According to r2SCAN, tetragonal Sr₂AuAl₇ (001) (#99) (half a layer of Sr termination above Al) has a vacuum work function of 2.60 eV. At the r2SCAN+rVV10 with HSE06 band edges level, Te vacancy in Ba6Te3SeS2 (C2/m) (site 2a at 0 0 0) (remark: further charges may be stable) shows an E_ZPL (hole capture, initial charge +1) of 1.35 eV, a d_FC (hole capture, initial charge state +1) of 0.59 eV, an average phonon energy ⟨ħω⟩ for hole trapping at a defect of charge +1 of 14 meV, a lower bound on the electron–phonon coupling strength (Huang–Rhys S) for hole capture at defect charge +1 of 42.6, a classical activation energy for non-radiative capture of a hole by the defect with charge +1 of 0.25 eV and a peak emission energy E_em for hole capture at charge +1 (if radiative) of 0.76 eV. At the HSE06 level, orthorhombic BaCuF₄ (110) (#36) (F termination above Ba, from the bulk band edges) shows an electron affinity (EA) of 2.11 eV. At the r2SCAN level, orthorhombic LaCrS₃ (100) (#62) (S termination above La, from the bulk band edges) shows an electron affinity (EA) of 4.76 eV. According to r2SCAN, tetragonal Mo₅Ge₃ (101) (#140) (Mo termination above Ge) has a mean tensile surface stress (τ_11 + τ_22)/2 of 2.9 N/m. According to r2SCAN+rVV10 with HSE06 band edges, the point defect V(Te) in monoclinic AgGaTeSe (#9) (in the growth that favours it most) has a formation energy (charge +2, Fermi level at VBM) of 1.61 eV, a formation energy (charge +1, Fermi level at VBM) of 2.39 eV, a formation energy (charge 0, Fermi level at VBM) of 1.95 eV, a formation energy (charge -1, Fermi level at VBM) of 2.79 eV, a formation energy (charge -2, Fermi level at VBM) of 3.81 eV and a formation energy (charge -3, Fermi level at VBM) of 5.82 eV. According to r2SCAN, a random alloy of Ti1.167Nb3.833Te4 (I4/m) has a volume of 22.8 Å³ per atom. At the r2SCAN+rVV10 level, RuTe2 (C2/m) shows a volume of 24.8 Å³ per atom. As measured, RuTe2 (Pnnm) has a volume of 22.66 Å³/atom (diffraction). According to r2SCAN+rVV10 with HSE06 band edges, the point defect N(S) in rhombohedral InS (#160) (site 3a at 0 0 0.29) has an emission FWHM at 300 K for electron capture in charge state 0 of 0.23 eV. At the HSE06 level, hexagonal CdS (112̄0) (#186) (CdS termination above CdS, from the bulk band edges) shows an electron affinity (EA) of 4.51 eV. As measured, CdS (wurtzite, P63mc) has an electron affinity of 4.73 eV. At the r2SCAN with HSE06 band edges level, the point defect Oᵢ in monoclinic Ba₂Ti₄O₉F₂ (#12) (remark: further charges may be stable) shows a N_unpaired (q = +3) of 1, a N_unpaired (q = 0) of 0.00 and a N_unpaired (q = -2) of 0.00. According to r2SCAN+rVV10, monoclinic ZrMo₂O₈ (001) (#12) (O termination above Mo, from the bulk band edges) has an electron affinity (EA) of 5.74 eV. According to r2SCAN with HSE06 band edges, the point defect V(Li) in trigonal Li₃SmSb₂ (#164) (site 1a at 0 0 0) (remark: 4f levels left out) has a (0/1-) thermodynamic transition level above the valence band edge of 0.00 eV and a (0/1-) thermodynamic transition level below the conduction band edge of 0.07 eV. According to PBE0, the S(O)–Fᵢ center in monoclinic HfO₂ (remark: S_O–F_i(+6) can rearrange into a lower defect; S_O–F_i(+6) may not be converged; S_O–F_i(+5) can rearrange into a lower defect; the host may rearrange around S_O–F_i(+5); S_O–F_i(+5) may not be converged; S_O–F_i can rearrange into a lower defect) has a (6+/5+) thermodynamic transition level above the valence band edge of 0.74 eV. At the r2SCAN with HSE06 band edges level, the point defect Si(Ga) in trigonal ordered In₀.₂₅Ga₀.₇₅N (#156) (site 1b at 1/3 2/3 0.74, in equilibrium with the phases into which the crystal would decompose) shows a formation energy (charge +1, Fermi level at VBM) of -1.26 eV and a formation energy (charge 0, Fermi level at VBM) of 0.58 eV. At the r2SCAN with HSE06 band edges level, the point defect V(O) in 1:2 ordered perovskite Ba₃MgTa₂O₉ (site 6i at 0.17 0.83 0.68) (remark: further charges may be stable) shows a N_unpaired (q = +2) of 0.00, a N_unpaired (q = +1) of 1 and a N_unpaired (q = 0) of 0.00.